{"formula": "layered LiRhO2", "sg": "R-3m", "xc": "PET-OMat-S (machine-learned potential)", "cell volume per atom [Å³ per atom]": 9.7}
{"formula": "cadmium iridium silicide (CdIrSi3)", "sg": "I4mm", "xc": "PET-MAD-S 1.6 (machine-learned potential)", "cell volume per atom [Å³ per atom]": 16.2}
{"formula": "half-Heusler LuPdSb", "sg": "F-43m", "xc": "PET-OMAD-S (machine-learned potential)", "cell volume per atom [Å³ per atom]": 22.3}
{"formula": "ZrCu", "sg": "P4/nmm", "xc": "rev-vdW-DF2", "cell volume per atom [Å³ per atom]": 17.3}
{"formula": "2H-LiNbS2", "case": "6 GPa", "xc": "PET-OMat-S (machine-learned potential)", "cell volume per atom [Å³ per atom]": 15.0, "measured": "LiNbS2 (P63/mmc) at ambient pressure: volume = 15.49 Å³/atom (diffraction)"}
{"formula": "hafnium molybdenum silicide (HfMoSi)", "sg": "P3m1", "xc": "DFT (LDA)", "cell volume per atom [Å³ per atom]": 16.9}
{"formula": "zirconium sulfide (ZrS)", "sg": "P4/nmm", "xc": "DFT (PBE)", "cell volume per atom [Å³ per atom]": 18.0, "measured": "volume = 19.88 Å³/atom (diffraction)"}
{"formula": "spinel ZnAl2Se4", "xc": "revPBE", "cell volume per atom [Å³ per atom]": 22.3, "measured": "ZnAl2Se4 (I-4): volume = 23.58 Å³/atom (diffraction)"}
{"formula": "cassiterite (SnO2)", "case": "TiO2 (rutile) type input geometry", "xc": "DFT (PBEsol)", "cell volume per atom [Å³ per atom]": 12.2, "measured": "volume = 11.97 Å³/atom (diffraction)"}
{"formula": "3C-SiC", "sg": "F-43m", "case": "8 GPa", "xc": "DFT (PBEsol)", "cell volume per atom [Å³ per atom]": 10.0, "measured": "SiC (F-43m) at ambient pressure: volume = 10.35 Å³/atom (diffraction)"}
{"formula": "ordered Si0.5Ge0.5", "sg": "P-3m1", "xc": "DFT (r2SCAN)", "cell volume per atom [Å³ per atom]": 21.3}
{"formula": "cubic perovskite KTaO3", "case": "-3% [001] uniaxial strain", "xc": "rVV10", "cell volume per atom [Å³ per atom]": 12.8, "measured": "unstrained KTaO3 (Pm-3m): volume = 12.69 Å³/atom (298 K, diffraction)"}